(1 0 0) CsLiTeO4 surface (I-4, #82), 12.1 Å thin film
functional: DFT (PBE)
E_vac − E_CBM: 3.97 eV

(1 0 0) Si3C2Ge surface (Imm2, #44), 9.7 Å thin film
functional: PBE+D3(BJ)
E_vac − E_CBM: 4.69 eV

WMoSe3Te, 2D sheet
functional: r²SCAN+rVV10
remark: doubtful
E_vac − E_CBM: 4.04 eV

BiSbTe3 (R3m, #160), 2D sheet, 2-layer-thick film
functional: PBE+D3(BJ)
remark: doubtful
E_vac − E_CBM: 4.39 eV

BiS2 (C2/m), (001) surface, 22.0 Å film
functional: PW91
E_vac − E_CBM: 4.03 eV

Sb2STe2 (R3m, #160), 2D sheet, 3-layer-thick film
functional: PBE+D3(BJ)
remark: doubtful
E_vac − E_CBM: 3.94 eV

(11-20) MnSiSb2 surface (P3m1, #156), 4.0 Å thin film
functional: DFT (LDA)
E_vac − E_CBM: 4.78 eV

(0 0 1) NaCl-type tin selenide surface, 8.9 Å thin film
functional: DFT (PBEsol)
E_vac − E_CBM: 3.90 eV
measured: SnSe (orthorhombic (GeS-type, Pnma)): electron affinity 4.03 eV ((100) face, photoemission plus optical absorption)

(1 0 0) Si3GeSn2 surface (I-4m2, #119), 6.2 Å film with H-terminated surfaces
functional: DFT (LDA)
E_vac − E_CBM: 3.60 eV

(10-10) Cd3SSe2 surface (P-3m1, #164), 13.6 Å thin film
functional: optB88-vdW
E_vac − E_CBM: 4.60 eV

arsenic triselenide, 2D sheet
functional: DFT (PBEsol)
E_vac − E_CBM: 3.82 eV

W4SeS7, sheet
functional: DFT (PBEsol)
remark: doubtful
E_vac − E_CBM: 3.87 eV

(0 0 1) rutile hafnium oxide surface (P4_2/mnm, #136), 6.4 Å thin film
functional: DFT (PBEsol)
E_vac − E_CBM: 2.30 eV
measured: HfO2 (phase not stated): electron affinity 2.5 eV

cadmium iodide, Ga on the Cd site in a sheet, 1/12 substitution
functional: DFT (PBE)
E_vac − E_CBM: 5.17 eV

(1 0 0) Cu2GaBSe4 surface (I-4, #82), 10.8 Å thin film
functional: HSE03
E_vac − E_CBM: 4.99 eV

(11-20) TaSi2C3 surface (P3m1, #156), 6.3 Å thin film
functional: DFT (PBEsol)
E_vac − E_CBM: 4.20 eV

brizziite (sodium antimonate), (11-20) slab, 10.7 Å thin film
functional: hybrid DFT (HSE06)
E_vac − E_CBM: 4.44 eV

(1 0 0) Cd2ZnS2Se surface (Imm2, #44), 8.1 Å thin film
functional: hybrid DFT (HSE06)
E_vac − E_CBM: 3.73 eV

(11-20) In2AsSb surface (R3m, #160), 11.2 Å thin film
functional: HSE06+D3(BJ)-ATM
E_vac − E_CBM: 3.87 eV

(11-20) Ga3AsSb2 surface (P3m1, #156), 4.3 Å thin film
functional: DFT (PBE)
E_vac − E_CBM: 3.87 eV

Hf2ZrS3Se3 (Cm, #8), 2D sheet, 3-layer-thick film
functional: PBE+D3(BJ)
E_vac − E_CBM: 5.18 eV

(0 1 0) AuAlAsBr surface (Cc, #9), 22.8 Å thin film
functional: DFT (PBEsol)
E_vac − E_CBM: 3.62 eV

MoSSe (P-3m1), sheet, 4 layers
functional: rev-vdW-DF2
E_vac − E_CBM: 4.87 eV

(1 0 0) ScInO3 surface (C2/m, #12), 17.3 Å thin film
functional: DFT (LDA)
E_vac − E_CBM: 4.87 eV

(0 1 0) In3Ga2As5 surface (Cm, #8), 4.2 Å thin film
functional: PBE+D3(BJ)
E_vac − E_CBM: 3.51 eV

InAs, (110) film, about 9 Å thick, with Sb for the outermost As
functional: DFT (PBEsol)
E_vac − E_CBM: 3.85 eV

Ge2BiSbTe5 (Cm), (010) surface, 9.1 Å film
functional: hybrid DFT (HSE06)
remark: doubtful
E_vac − E_CBM: 4.47 eV

YNaOS (P3m1), (11-20) surface, 6.4 Å film
functional: HSE06@PBE
E_vac − E_CBM: 1.85 eV

(0 1 0) beta-gallium(III) selenide surface, 5.8 Å thin film
functional: HSE06@PBE
E_vac − E_CBM: 3.84 eV

RbKBrI (P4/mmm), (110) surface, 14.1 Å film
functional: HSE03
E_vac − E_CBM: 1.61 eV

O3I (P-1), sheet, 2 layers
functional: PBE+D3(BJ)
E_vac − E_CBM: 6.15 eV

low cristobalite (silica), (1 0 0) slab, 7.6 Å thin film
functional: DFT (PBE)
E_vac − E_CBM: 2.49 eV
measured: SiO2 (phase not stated): electron affinity 0.9 eV